DFT results

formula & symmetry & case & method & remark & result & lab value \\
\hline
C4MoTaV2 & C2/m, No. 12 & - & PET-OMat-S (machine-learned potential) & - & formation energy per atom -0.4 eV atom⁻¹ & - \\
Ti2Ag & I4/mmm & - & DFT (PBE) & - & density of states within about 0.2 eV of the Fermi energy 0.697 states/eV per atom; average Fermi velocity 3.392 10⁵ m/s & - \\
CHfMo5N5 & P3m1, No. 156 & (0001) in-plane biaxial strain of -0.75% & DFT (PBE) & - & strain component in the direction normal to (0001) 0.392 % & - \\
AuCd & Pm-3m, No. 221 & same cell size and shape as AuZn & BLYP & - & density of states within about 0.2 eV of the Fermi energy 0.223 states/eV per atom & - \\
Mg3SSeTe & P3m1, No. 156 & at 0.5 GPa & MS2 & - & theoretical minimum direct energy gap 2.046 eV & - \\
L10 FePt & P4/mmm, No. 123 & at 3 GPa & r2SCAN meta-GGA & - & net magnetization 0.0 μB per atom & FePt (P4/mmm) at ambient pressure: net moment = 1.7 μB/atom \\
CdHgTe2 & P-4m2 & - & DFT (PBE) & - & elastic modulus C44 18.82 GPa; polycrystalline Poisson's ratio ν (Hill average) 0.332; isotropic aggregate VP 2.851 km s⁻¹; polycrystalline transverse sound velocity 1.431 km s⁻¹; elastic-constant Debye temperature TD 144.3 K & - \\
GeNiPdSi & P4mm, No. 99 & - & DFT (PBEsol) & without LO-TO splitting & highest-frequency Γ mode without LO–TO splitting 370 cm-1 & - \\
AuScTe2 & P4/mmm & - & DFT (PBE) & - & formation energy per atom -0.4 eV atom⁻¹ & - \\
Ag5AsS4 & Cmc2_1, No. 36 & - & DFT (PBEsol) & - & atomic volume 20 Å³ per atom & - \\
InSb & P63/mmc & - & DFT (PBE) & - & Fermi-level density of states 0.532 states/eV per atom; average Fermi velocity 8.433 10⁵ m/s; relative energy vs. the sphalerite-type polymorph 168.0 meV/atom & - \\
Ga2Li & P6/mmm, No. 191 & - & DFT (PBEsol) & doubtful & mass per unit volume 4.957 g/cm3; mean nearest-neighbour distance 2.644 Å; cell length a 4.339 Å & - \\
C2NbZr & P3m1, No. 156 & - & WC & - & density of states within about 0.4 eV of the Fermi energy 0.312 states/eV per atom & - \\
Ag2F7FeMn & Imma, No. 74 & - & PBE+U & - & net magnetization 0.0 μB per atom & - \\
BiO6Pb2Ta & Pmm2, No. 25 & - & DFT (PBE) & doubtful: it includes the strain energy of another functional's geometry & formation energy per atom -1.7 eV atom⁻¹ & - \\
AsFeMn & P4/nmm, No. 129 & (001)-plane biaxial strain: +1.5%, cell clamped out of plane & DFT (PBE) & - & density of states within about 0.4 eV of the Fermi energy 0.735 states/eV per atom; maximum site-projected spin moment 3.197 μ_B & unstrained AsFeMn (P4/nmm): ordered moment = 3.6 μB (for Mn, neutron diffraction) \\